| Crystal | Symmetry | Case | lab value | Theory | Result |
|---|---|---|---|---|---|
| Mg1 Sr1 Tl1 | Imm2, #44 | - | - | r2SCAN | atomic volume 31 Å³ per atom |
| Na1 P1 Rb2 | P6₃/mmc, #194 | - | - | DD-RSH-CAM with spin-orbit coupling | offset of the lowest direct gap above the band gap calculated with DD-RSH-CAM 0.00 eV |
| cesium platinide | P6₃/mmc, #194 | treated as non-magnetic | - | PBE | atomic volume 40 Å³ per atom |
| La2GdO4Cl | P4/mmm | - | - | r²SCAN+rVV10 | maximum atomic magnetic moment μ_max 6.90 μB; net magnetization 0.00 T; E(lowest non-FM order) − E(FM) 0.0 meV per magnetic atom |
| As2 Hf1 Rh1 Y1 | R3m, #160 | - | - | r2SCAN | heat of formation -1.2 eV atom⁻¹ |
| Cr2CoP | I-42m | - | - | PBE | net magnetization 0.0 μB per atom |
| Cs6La2I7Br5 | P1 | - | - | HSE06 | calculated band gap 4.5 eV |
| sulfur dibromide | I-4, #82 | - | - | r²SCAN+D4 | net magnetization 0.0 μB per atom |
| Cu1 S6 Zr3 | R-3, #148 | - | - | r2SCAN | heat of formation -1.6 eV atom⁻¹ |
| Hf2 K1 La1 S6 | C2/m, #12 | - | - | PBEsol | calculated Eg (direct) 2.16 eV |
| Ge1 Ir1 Mn1 | P-62m, #189 | - | - | r2SCAN | heat of formation -0.4 eV atom⁻¹ |
| Be1 O6 V2 | C2/c, #15 | - | - | r2SCAN | net magnetization 0.0 μB per atom |
| Ba1 Ca1 Cd1 Sb2 | Cmc2₁, #36 | - | - | HSE06 | calculated Eg (direct) 1.04 eV |
| KAuO2 | Immm | temperature: 300 | - | Boltzmann equation in PET-MAD, on a structure that the potential relaxed and DFT didn't | proportion of lattice thermal conductivity due to interband phonon tunnelling at room temperature (Boltzmann transport, machine-learned interatomic potential) 5 %; 4-phonon scattering normalised by total scattering for heat-transporting modes at room temperature (phonon Boltzmann equation, MLFF) 17 %; phonon MFP at 50% of cumulative κL at room temperature from the Boltzmann transport equation with an MLIP 7.5 nm |
| BeNi2OF4 | I41/amd | - | - | r²SCAN+U | atomic volume 11 Å³ per atom |
| barium iron molybdate | Cmcm, #63 | - | Ba2FeMoO6 (Fm-3m): saturation moment per atom = 0.37 μB (polycrystal, 8 K, SQUID magnetometry) | r2SCAN | net magnetization 0.0 μB per atom |
| Be5 In2 S8 | P2/m, #10 | - | - | r2SCAN | volumetric mass density 3.28 g/cc; cohesive energy of the solid 4.16 eV atom⁻¹ |
| BiTeClO2(TeO3) | Cm | - | - | r²SCAN+rVV10 | volumetric mass density 5.95 g/cc; cohesive energy of the solid 3.75 eV atom⁻¹ |
| MnPtO4 | I41md | - | - | r²SCAN+U | net magnetization 0.0 μB per atom |
| cubic Rb2SiF6 | Fm-3m | - | - | HSE06 | calculated band gap 9.3 eV |
| M′-samarium tantalate | - | - | - | r2SCAN | heat of formation -3.5 eV atom⁻¹ |
| Ti4NbO5 | C2/m | - | - | r2SCAN | volumetric mass density 5.54 g/cc; formation energy with respect to competing phases 62 meV/atom; cohesive energy of the solid 6.58 eV atom⁻¹; D(EF) 0.41 per eV per atom |
| Ge1 K1 Ni2 O6 | Cmcm, #63 | - | - | r²SCAN+rVV10 | atomic volume 13 Å³ per atom |
| Ge1 In1 Sr1 | P6₃/mmc, #194 | - | - | r2SCAN | bulk modulus K 42 GPa |
| rhombohedral Ba₂BiSbO₆ | - | - | - | G0W0 from r²SCAN (with r²SCAN's spin-orbit coupling added) | calculated spin-orbit-corrected G0W0 minimum direct gap 4.08 eV; smallest vertical gap minus band gap by single-shot GW including spin-orbit effects 1.12 eV |
| zirconia | P4₂/nmc, #137 | - | ZrO2 (monoclinic, P21/c): formation enthalpy = -1100 kJ/mol (298 K) | r²SCANh | heat of formation -3.8 eV atom⁻¹ |
| sodium lutetium sulfide | I4₁/amd, #141 | - | - | r2SCAN | shear modulus G 43 GPa; Young's modulus 103 GPa |
| cobalt(II) oxide | P4₂/mnm, #136 | - | CoO (Fm-3m): volume = 9.65 Å³/atom (diffraction) | r²SCAN+U | atomic volume 13 Å³ per atom |
| Br3 H1 | P2₁, #4 | - | - | r²SCAN+rVV10 | heat of formation -0.1 eV atom⁻¹ |
| potassium telluride | Fm-3m, #225 | - | density = 2.51 g/cm³ (fluorite, X-ray), cohesive energy = 2.52 eV per atom (heats of formation) | r²SCAN+rVV10 | volumetric mass density 2.55 g/cc; formation energy with respect to competing phases -159 meV/atom; cohesive energy of the solid 2.65 eV atom⁻¹ |
| B2 K1 Pt2 | I4/mmm, #139 | - | - | r2SCAN | net magnetization 0.0 μB per atom |
| La1 Pt1 Sb1 | F-43m, #216 | - | - | HSE06 | atomic volume 26 Å³ per atom |